First-principles data

We ran DFT-HSE06 on Ru2Al3 (space group I4/mmm) and found that its formation energy is -0.90 eV per atom.
We ran MN15-L on rhombohedral BiCs2SbS4 (space group R3m) (superlattice with 1/1 periodicity) and found that its hole mass (harmonic mean over directions) is 1.709 m_e.
When monoclinic ordered Ir2Si0.5Ge0.5 (space group P2_1/c) (superlattice with 2/2 periodicity) is calculated with PET-OMat-S (machine-learned potential), the shear modulus (Hill average) is 94.12 GPa, the Young's modulus (Hill average) is 251.4 GPa, the Poisson's ratio (Hill average) is 0.336, the longitudinal speed of sound in a polycrystal is 4.736 km/s, the transverse speed of sound in a polycrystal is 2.356 km/s and the elastic Debye temperature is 325.1 K.
We ran MS2 on trigonal Pb2Ba (space group P-3m1) and found that its calculated band gap is 0.00 eV.
We ran AM05 on trigonal Hf2YC3 (space group P-3m1) (remark: doubtful: it includes the strain energy of another functional's geometry) and found that its formation energy is -0.68 eV per atom.
We ran SOGGA on hexagonal GaMgTi (space group P6_3/mmc) and found that its density of states within about 0.4 eV of the Fermi level is 0.665 states/eV per atom.
When trigonal InYN (space group P3m1) (superlattice with 4/4 periodicity) is calculated with DFT-PBEsol, the density of states within about 0.4 eV of the Fermi level is 0.501 states/eV per atom.
When HfTiZr2S2Se6 (space group Pm) (1 + 1 superlattice) is calculated with rev-vdW-DF2, the onset of strong absorption (10 per μm) is 1.125 eV, the reflectance at 589 nm is 47.69 %, the refractive index at 589 nm is 2.928, the extinction coefficient at 589 nm is 2.638, the refractive index at 193 nm is 1.602 and the extinction coefficient at 193 nm is 1.793.
We ran DFT-HSE06 on hexagonal GaSc2S (space group P6_3/mmc) and found that its calculated band gap is 0.00 eV.
We ran DFT-r2SCAN on TaSbRh6 (space group P4/mmm) (1 + 1 superlattice) and found that its formation energy is -0.47 eV per atom.
When tetragonal NiWBaAs2 (space group I-4m2) is calculated with DFT-r2SCAN (remark: doubtful: it includes the strain energy of another functional's geometry), the formation energy is -0.55 eV per atom.
Measurements on MgO (Fm-3m) find a longitudinal speed of sound of 9.32 km/s (293 K) and a transverse speed of sound of 6.03 km/s (295 K, Voigt-Reuss-Hill average of measured elastic constants). Measurements on MgO (cubic, Fm-3m) find a Poisson's ratio of 0.175 (polycrystal, 293 K). Measurements on MgO (periclase, Fm-3m) find a Debye temperature of 942 K (298 K, from elastic constants, from room-temperature elastic data). When B4 magnesium oxide is calculated with PET-OMat-S+D3(BJ) (machine-learned potential), the elastic constant C44 is 60.28 GPa, the Poisson's ratio (Hill average) is 0.336, the longitudinal speed of sound in a polycrystal is 7.760 km/s, the transverse speed of sound in a polycrystal is 3.859 km/s and the elastic Debye temperature is 565.3 K.
Measurements on TaB2 (P6/mmm) find a Debye temperature of 452 K (calorimetric, low-temperature heat capacity). We ran BEEF-vdW on AlB2-type tantalum diboride (space group P6/mmm) and found that its elastic constant C33 is 455.5 GPa, its elastic constant C44 is 215.4 GPa, its Poisson's ratio (Hill average) is 0.229, its longitudinal speed of sound in a polycrystal is 6.886 km/s, its transverse speed of sound in a polycrystal is 4.080 km/s and its elastic Debye temperature is 641.5 K.
We ran PET-OMAD-S (machine-learned potential) on monoclinic Ir5Ta (space group C2/m) and found that its volume is 14.5 Å³ per atom.
When trigonal ordered Mg0.5Zn0.5S (space group P3m1) (superlattice with 1/1 periodicity) is calculated with DFT-HSE06, the elastic Debye temperature is 351.5 K.
We ran MACE-MPA-0 (machine-learned potential) on TiCu5 (space group Cmmm) and found that its formation energy is 0.00 eV per atom.
We ran DFT (LDA) on LaAg2AlIn (space group I4mm) (1 + 1 superlattice) (remark: doubtful: it includes the strain energy of another functional's geometry) and found that its formation energy is -0.35 eV per atom.
When tetragonal ordered Sn0.25Si0.75 (space group I-42d) is calculated with DFT-r2SCAN, the mean electron effective mass is 0.26 electron masses.
We ran DFT-r2SCAN on K6OS2 (space group P-3m1) and found that its density is 2.182 g/cm³, its mean distance to the nearest neighbour is 2.710 Å, its lattice constant a is 7.247 Å, its lattice constant c is 5.266 Å and its mean distance from S to its 12 nearest neighbours is 3.450 Å.
When MoWCoNi (space group P4/nmm) (1 + 1 superlattice) is calculated with SevenNet-l3i5 (machine-learned potential), the bulk modulus is 272 GPa.
We ran HISS on Ti2Rh (space group C2/m) and found that its density of states within about 0.4 eV of the Fermi level is 0.579 states/eV per atom.
Experiment gives CuGaS2 (I-42d) a volume of 18.72 Å³/atom (diffraction). We ran DFT-HSE06 on chalcopyrite CuGaS2 (space group I-42d) and found that its volume is 18.9 Å³ per atom.
When tetragonal ordered Hf0.5Zr0.5NiGe2 (space group P4mm) is calculated with DFT-PBEsol, the density of states within about 0.4 eV of the Fermi level is 0.617 states/eV per atom.
When monoclinic NiCo3 (space group C2/m) is calculated with DFT-PBEsol, the lattice constant a is 8.118 Å, the lattice constant b is 2.438 Å, the lattice constant c is 4.249 Å, the density is 9.442 g/cm³, the mean distance to the nearest neighbour is 2.438 Å and the β of the conventional cell is 99.91 °.